Computed values

Compound	Space group	Case	Functional	Remark	Result	experimental value
BaCaMg2P2H2	Imma	-	DFT (PBEsol)	-	direction-averaged hole mass m_h (harmonic mean) 0.872 mₑ; BaMgPH–CaMgPH mixing energy (P4/nmm endmembers as reference) 10.21 meV per atom	-
CsAlSe2	C2/c	-	WC	-	direction-averaged hole mass m_h (harmonic mean) 1.525 mₑ	-
CsRbSe6	P1	-	DFT (PBEsol)	doubtful: it relaxed to a cell whose proportions differ from the given one's by over 8%	direction-averaged hole mass m_h (harmonic mean) 1.615 mₑ; CsSe3–RbSe3 mixing energy (P-1 endmembers as reference) 2.350 meV per atom	-
Mg2CdHgSe4	Cm	-	DFT (r2SCAN)	-	direction-averaged hole mass m_h (harmonic mean) 0.301 mₑ; Cd3HgSe4–Mg3HgSe4 mixing energy (R3m endmembers as reference) 1.456 meV per atom	-
MgZnNa4Si2Se8	Amm2	-	DFT (r2SCAN)	doubtful	direction-averaged hole mass m_h (harmonic mean) 1.071 mₑ	-
In2HfO5	Cmcm	-	DFT (PBEsol)	-	direction-averaged hole mass m_h (harmonic mean) 1.484 mₑ; isotropic shear modulus μ (Hill approximation) 51.14 GPa; isotropic Young's modulus in the Voigt–Reuss–Hill (VRH) scheme 138.5 GPa; Poisson's ratio (Voigt–Reuss–Hill average) 0.354; polycrystalline P-wave velocity 5.644 km/s	-
Ba2SrSTeSe	Pm	-	GLLB-SC	-	direction-averaged hole mass m_h (harmonic mean) 0.591 mₑ	-
BaGe7As3P9	P1	-	DFT (PBEsol)	doubtful	direction-averaged hole mass m_h (harmonic mean) 0.421 mₑ	-
tungsten telluride	P-6m2	two-dimensional structure, number of layers: 3	r2SCAN+rVV10	doubtful	direction-averaged hole mass m_h (harmonic mean) 0.395 mₑ	-
ScAlV2O8	I-4m2	-	TM	-	direction-averaged hole mass m_h (harmonic mean) 2.442 mₑ	-
Mo2SSe2Te	Cm	two-dimensional structure, layer number N = 1	rVV10	doubtful	direction-averaged hole mass m_h (harmonic mean) 0.789 mₑ	-
RbK2Nb3O9	P3m1	-	MVS	doubtful	direction-averaged hole mass m_h (harmonic mean) 1.677 mₑ	-
zirconium trisulphide	P2_1/m	-	HSE06+D3(BJ)	-	direction-averaged hole mass m_h (harmonic mean) 0.649 mₑ	hole mass = 0.87 m_e (along b, nano-ARPES)
OsGe	P2_13	-	DFT (LDA)	-	direction-averaged hole mass m_h (harmonic mean) 0.921 mₑ	-
Rb2PdBr4Cl2	I4/mmm	-	r2SCAN+rVV10	doubtful	direction-averaged hole mass m_h (harmonic mean) 0.962 mₑ	-
InAl2GaAs2Sb2	Cm	-	hybrid DFT (HSE06)	-	direction-averaged hole mass m_h (harmonic mean) 0.207 mₑ; InAl3As2Sb2–InGa3As2Sb2 mixing energy (Cm endmembers as reference) -7.424 meV per atom	-